Experimentally, C6H8N2O2 (P21/c) at ambient pressure has a volume of 8.64 Å³/atom (173 K, diffraction). Within PET-OMat-S+D3(BJ) (machine-learned potential), C6H8N2O2 [P21/c] (under 6 GPa) is found to have a cell volume per atom of 6.9 Å³/atom.

Co2Pt5Ni3 [C2/m] (under biaxial strain of +1.6% in the (001) plane) was studied in EAM (force field), where its cell volume per atom equals 12.9 Å³/atom.

Cu2ZnGeS3Te [P1] was studied in DFT-r2SCAN, where its cell volume per atom equals 20.5 Å³/atom.

Within DFT-PBEsol, CrPt6Au [P4/mmm] (spins antiparallel between neighbouring (100) planes) is found to have a cell volume per atom of 14.9 Å³/atom.

Within DFT-HSE06, Rb2FeSe2 [Ibam] is found to have a cell volume per atom of 32.5 Å³/atom.

Cd3Hg2ZnSe6 [P3m1] was studied in DFT-PBEsol, where its cell volume per atom equals 27.4 Å³/atom.

Within DFT-PBEsol, Zr5Ni4Al [P4/m] is found to have a cell volume per atom of 16.6 Å³/atom.

KAg3CdC6N6 [P312] was studied in DFT-PBEsol (remark: doubtful: it relaxed to a cell whose proportions differ from the given one's by over 8%), where its cell volume per atom equals 19.5 Å³/atom.

Within DFT-HSE06, Cs2AuH5 [I4mm] (under biaxial strain of -1% in the (001) plane) is found to have a cell volume per atom of 23.3 Å³/atom.

Within PET-OMat-S (machine-learned potential), Ga6AsP5 [C222] (under uniaxial strain of +0.8% in the [010] direction) is found to have a cell volume per atom of 21.4 Å³/atom.

Within DFT-PBEsol, Li4UO5 [I4/m] (under biaxial strain of +2.25% in the (001) plane) is found to have a cell volume per atom of 10.2 Å³/atom.

Within DFT-r2SCAN, NiAg8 [I4/mmm] is found to have a cell volume per atom of 16.5 Å³/atom.

CuCdAlTe3 [Cm] was studied in vdW-DF-cx, where its cell volume per atom equals 30.0 Å³/atom.

Experiment gives CsCr5S8 (C2/m) at ambient pressure a volume of 18.73 Å³/atom (diffraction). CsCr5S8 [C2/m] (under 0.5 GPa) was studied in PET-OMat-S (machine-learned potential), where its cell volume per atom equals 19.4 Å³/atom.

Within r²SCAN+rVV10, C8H24Cl2AuN4O8 [P-1] is found to have a cell volume per atom of 8.9 Å³/atom.

Within r²SCAN-L, Ta5W3 [Im-3m] is found to have a cell volume per atom of 17.3 Å³/atom.

Nb3W6Ta2Mo [Immm] (under 1.5 GPa) was studied in DFT-HSE06, where its cell volume per atom equals 16.4 Å³/atom.

HoSH [P-6m2] was studied in SevenNet-l3i5 (machine-learned potential), where its cell volume per atom equals 14.9 Å³/atom.

Within r²SCAN+D3(BJ), Hf2Zr2S5Te3 [Pm] (under uniaxial strain of -2.4% in the [001] direction) is found to have a cell volume per atom of 25.7 Å³/atom.

Within PET-OMat-S (machine-learned potential), CrMoPAs3 [Cm] is found to have a cell volume per atom of 15.6 Å³/atom.

CaCu6As2 [P4/mmm] was studied in DFT-r2SCAN, where its cell volume per atom equals 15.3 Å³/atom.

Within PET-MAD-S 1.6 (machine-learned potential), NbZn2Ge [P4/mmm] is found to have a cell volume per atom of 15.2 Å³/atom.

MgCd2Zn3S6 [P3m1] (P3m1 configuration, 29% heteroatomic pairs) was studied in DFT-PBEsol, where its cell volume per atom equals 21.6 Å³/atom.

TiTa2W5 [Pm] was studied in HSE03, where its cell volume per atom equals 16.3 Å³/atom.